With DFT-PBEsol, we obtain for O₄SiTi in Cmmm a calculated smallest direct gap of 0.895 eV.

With DFT (r2SCAN), we obtain for IrO₄Ta in Cmmm a bulk modulus of 273 GPa.

With HSE06@PBE, we obtain for WMoSe4 in P-3m1 (+3% biaxial strain in the (0001) plane) a calculated band gap of 1.1 eV. Experiment gives Mo0.5W0.5Se2 (monolayer, P63/mmc) an optical gap of 1.65 eV (monolayer, 12 K, photoluminescence).

With PET-OMAD-S (machine-learned potential), we obtain for Cu₄GaIn₃O₈ in P2/m (uniaxially strained by +2% along [100]) an energy relative to the unstrained cell of 2.210 meV/atom and a uniaxial stress, positive in tension of 2.714 GPa.

Calculations on RuSi₂ in Fm3̄m with DFT-PBEsol yield a density of states within about 0.2 eV of the Fermi level of 0.731 states/eV per atom and a mean Fermi velocity of 5.774 10⁵ m/s.

With DFT-PBEsol, we obtain for cubic K3Sb in Fm-3m (at 0.5 GPa) a lowest optical phonon at the zone centre (negative if imaginary) of 67.12 cm⁻¹.

With LAK, we obtain for ordered MnSe₀.₂₅Te₀.₇₅ in P4mm (remark: not the ground state) a net moment of 1.3 μB per atom.

Calculations on Pt2InSb in Pmn21 (on the lattice of Pt2InAs) with DFT-PBEsol yield a density of states within about 0.2 eV of the Fermi level of 0.307 states/eV per atom.

Calculations on vacancy-ordered double perovskite Br₆Rb₂Sn (cell parameters taken from K₂SnBr₆) with DFT-PBE yield a bulk modulus of 13 GPa. Measurements on unstrained Br6Rb2Sn (Fm-3m) find a bulk modulus of 13.3 GPa (Brillouin scattering / ultrasonics).

Calculations on NSb₃Te₃ in P6̄2m with PET-OMat-S (machine-learned potential) yield a lowest optical phonon at the zone centre (negative if imaginary) of -78.23 cm⁻¹.

Calculations on ordered W₀.₅Mo₀.₅O₂ in P6̄m2 with DFT (LDA) yield a hole mass (harmonic mean over directions) of 0.464 m_e.

Calculations on ordered Ga₀.₇₅Al₀.₂₅As in Pmm2 with DFT-PBE yield a volume of 24 Å³ per atom.

Calculations on ordered GaTe₀.₇₅Se₀.₂₅ in P6̄m2 with PBE+D3(BJ) yield a bulk modulus of 27 GPa.

Calculations on Cu₂S in Pn3̄m (-1.5% biaxial strain parallel to (001)) with MACE-MPA-0 (machine-learned potential) yield a volume of 20 Å³ per atom. When unstrained Cu2S (P43212) is measured, the volume is 15.02 Å³/atom (diffraction).

With SevenNet-0+D3(BJ) (machine-learned potential), we obtain for GaInN₄Y₂ in P4̄2m (+1.5% biaxial strain parallel to (100)) an energy relative to the unstrained cell of 2.369 meV/atom and a mean in-plane stress, positive in tension of 1.539 GPa.

With RPBE, we obtain for GaInN₆Sc₄ in Pm a calculated smallest direct gap of 1.119 eV.

With DFT-PBEsol, we obtain for orthorhombic Cl₂Zn (-2.4% [010] uniaxial strain, lateral dimensions fixed) an energy relative to the unstrained cell of 0.879 meV/atom and a uniaxial stress, positive in tension of -0.250 GPa.

With mBJ, we obtain for CMnNa₃O₇P in P2₁/m (uniaxially strained by -0.8% along [010]) a net moment of 0.4 μB per atom.

Calculations on La2PtIn5Ga5 in I-4m2 with AM05 yield a calculated band gap of 0.0 eV.

With PBE+D3(BJ), we obtain for HfTiSSe3 in P3m1 (on the lattice of HfZrSSe3) a bulk modulus of 24 GPa.

Calculations on AgAuSb in P4/nmm (cell parameters taken from AuCuSb) with DFT-PBEsol yield a density of states within about 0.2 eV of the Fermi level of 0.288 states/eV per atom.

With PET-OMat-S (machine-learned potential), we obtain for GaHgTe₂ in R3̄m a bulk modulus of 45 GPa.

With DFT-PBE, we obtain for Ga₂N₃Sc in P6₃mc an energy of formation of -0.8 eV per atom.

With DFT-PBE, we obtain for ordered Sn₀.₇₅Si₀.₂₅S₂ in Pmmm a density of states within about 0.4 eV of the Fermi level of 0.150 states/eV per atom.

Calculations on tetragonal Si₂W in I4/mmm with DFT-PBEsol yield an energy of formation of -0.4 eV per atom. Measurements on it find a formation enthalpy of -22.168 kcal/mol (298 K).

With DFT-PBE, we obtain for NiSi₂Ti in P4/mmm (+0.75% biaxial strain parallel to (010)) a calculated band gap of 0.0 eV.

Calculations on Co₄NiPtRu₂ in P2/m (-1.5% biaxial strain parallel to (010)) with DFT-PBE yield a lattice constant a of 4.395 Å, a lattice constant b of 2.637 Å, a lattice constant c of 8.523 Å, a density of 11.78 g/cm³, a mean distance to the nearest neighbour of 2.515 Å and a shortest distance from Pt to its first shell of neighbours of 2.563 Å.

Calculations on spinel Mg₂O₄Si (uniaxially strained by -1.6% along [110]) with DFT (LDA) yield a calculated smallest direct gap of 5.186 eV. In the lab, unstrained Mg2O4Si (forsterite, Pnma) shows a band gap of 8.7 eV (300 K, normal-incidence specular reflectance).

With PET-OMat-S (machine-learned potential), we obtain for CoCu2Ga in P4mm an energy of formation of 0.0 eV per atom.

Calculations on B₈CrFe in P2/m with DFT-PBE (remark: doubtful: it includes the strain energy of another functional's geometry) yield an energy of formation of -0.2 eV per atom.

Calculations on F₂Fe₂OS₂Sr₂ in I4/mmm (treated as non-magnetic) with DFT-PBEsol yield a density of states within about 0.2 eV of the Fermi level of 1.103 states/eV per atom.

With r2SCAN+rVV10, we obtain for BiNaO₆Ti₂ in R3 a hole mass (harmonic mean over directions) of 2.402 m_e.